Calculated properties

DFT-LDA gives an isolated sheet of PbBr2 an ionization energy of 7.0 eV.

r2SCAN+rVV10 gives Lu2Ru3Fe3Si4 (space group P2/m) (remark: doubtful: it includes the strain energy of another functional's geometry) a formation energy from the elements of -0.6 eV per atom.

DFT-LDA gives Sr2TiSnO6 (space group P4/mmm) (at the lattice parameters of Ba2TiSnO6) an electron band mass of 0.40 m_0.

DFT (PBE) gives Ga2Al2N3As (space group R3m) a volumetric mass density of 4.772 g/cm³, a ⟨d_NN⟩ of 2.013 angstrom, a lattice constant a of 3.285 angstrom, a c-axis length of 34.67 angstrom and a ⟨d_NN⟩ (N site, 4-fold coordination) of 1.978 angstrom.

rSCAN predicts that an isolated sheet of ordered Sn0.5Ge0.5Se0.5Te0.5 (-0.8% uniaxial strain along the shortest lattice vector) (remark: doubtful) has an ionization energy of 4.0 eV.

DFT (PBE) predicts that Na2FeO4 (space group Cmcm) (-2.4% biaxial strain in the (001) plane) has a max. atomic spin moment m_s of 1.179 μ_B, an energy relative to the unstrained structure of 3.125 meV per atom and a mean in-plane stress σ_∥ (positive = tensile) of -1.528 GPa.

AM05 predicts that SrCu4As2 (space group R-3m) (-3% biaxial strain parallel to (0001)) has a density of states within about 0.2 eV of the Fermi energy of 0.292 states/eV per atom.

rigid-ion Morse (force field) gives ordered Ba0.5Sr0.5TiO3 (space group Pm) (-0.8% biaxial strain parallel to (100)) (remark: doubtful) an energy relative to the unstrained structure of 1.128 meV per atom and a mean in-plane stress σ_∥ (positive = tensile) of -1.845 GPa.

MS2 gives HfSSe (space group P3m1) (+1% biaxial strain in the (0001) plane) a calculated VBM–CBM gap of 0.9 eV.

rev-vdW-DF2 predicts that YAl2BN4 (space group P3m1) has a mean atomic volume of 9 Å³ per atom.

PBE+D3(BJ) gives SnSSe (space group P3m1) a formation energy from the elements of -0.5 eV per atom.

DFT (PBEsol) predicts that Cs4Au6S5 (space group P31m) (+4.5% biaxial strain in the (0001) plane, other dimensions held) has an electron band mass of 0.90 m_0.

DFT (r2SCAN) predicts that Nb2TiWO8 (space group Cm) (-0.75% strain applied along the [001] axis) has a density of states within about 0.4 eV of the Fermi energy of 0.310 states/eV per atom, an energy relative to the unstrained structure of 0.439 meV per atom and a uniaxial normal stress (compression negative) of -1.563 GPa.

DFT (r2SCAN) predicts that ScBa2NbO6 (space group P4/mmm) (+0.8% biaxial strain parallel to (001)) has a mean atomic volume of 14 Å³ per atom.

SevenNet-0 (machine-learned potential) predicts that Hf2NiCu (space group Amm2) (+1% biaxial strain in the (001) plane) has an energy relative to the unstrained structure of 0.842 meV per atom and a mean in-plane stress σ_∥ (positive = tensile) of 0.827 GPa.

SevenNet-l3i5 (machine-learned potential) gives InGa5As5Sb (space group P3m1) (-2.4% biaxial strain parallel to (0001)) an energy relative to the unstrained structure of 9.560 meV per atom and a mean in-plane stress σ_∥ (positive = tensile) of -2.563 GPa.

DFT (PBEsol) gives cinnabar (HgS) (space group P3221) a mean atomic volume of 23 Å³ per atom. Experimentally, it has a volume of 23.55 Å³/atom (diffraction).

PW91 predicts that MnNiCl4 (space group Cmmm) (+2.25% shear, axes [001] and [010]) has a net spin moment of 0.5 μ_B/atom.

DFT (PBEsol) gives CdTe (space group P63/mmc) a density of states within about 0.2 eV of the Fermi energy of 0.219 states/eV per atom and an average band velocity magnitude at E_F of 4.812 10⁵ m/s.

DFT (r2SCAN) predicts that ordered Mg0.25Cd0.25Zn0.5Te (space group Cm) (+0.75% biaxial strain parallel to (001)) has a lattice constant a of 14.88 angstrom, a b-axis length of 4.477 angstrom, a c-axis length of 7.720 angstrom, a volumetric mass density of 5.104 g/cm³, a ⟨d_NN⟩ of 2.699 angstrom and a min. Zn–1NN distance of 2.650 angstrom.

DFT (PBEsol) predicts that GaSbP2 (space group Ima2) has a mean atomic volume of 22 Å³ per atom.

DFT (PBEsol) gives NaCoZr2H11 (space group C2/m) a density of states within about 0.4 eV of the Fermi energy of 0.159 states/eV per atom.

DFT (PBE) predicts that ordered Sn0.25Ge0.75 (space group P-4m2) has a lattice constant a of 4.233 angstrom, a c-axis length of 6.012 angstrom, a volumetric mass density of 5.189 g/cm³ and a ⟨d_NN⟩ of 2.567 angstrom.

DFT (PBE) gives GaAlAsSb (space group Pmm2) a mean atomic volume of 27 Å³ per atom.

PET-OMat-S (machine-learned potential) predicts that defect chalcopyrite ZnIn2Te4 (under an applied pressure of 1.5 GPa) has a mean atomic volume of 33 Å³ per atom.

DFT (r2SCAN) predicts that Cd3In2SiO8 (space group Cm) has a directional harmonic mean hole mass ⟨1/m_h*⟩⁻¹ of 2.067 m_0.

DFT (r2SCAN) gives Si7C (space group C2/m) (+2.25% biaxial strain parallel to (001)) a mean atomic volume of 18 Å³ per atom.

DFT (PBE) gives In4N3As (space group Amm2) (+2% biaxial strain parallel to (010)) a mean atomic volume of 20 Å³ per atom.

r2SCANh gives ordered Zn0.5Cd0.5CuF4 (space group Cccm) a calculated VBM–CBM gap of 3.8 eV.

DFT (r2SCAN) predicts that W2GeSiTe8 (space group Pmmm) has a mean atomic volume of 29 Å³ per atom.

DFT (PBEsol) predicts that ordered Mg0.5Zn0.5Al2S4 (space group F-43m) (at the lattice parameters of MgZnAl4Se8) has a ⟨d_NN⟩ of 2.519 angstrom and a ⟨d_NN⟩ (S site, 4-fold coordination) of 2.535 angstrom.

HSE06@PBE gives 8H-SiC (initial symmetry P63mc, configuration 1) a calculated VBM–CBM gap of 2.7 eV. Measurements on it find a band gap of 2.86 eV (8H, indirect, exciton gap).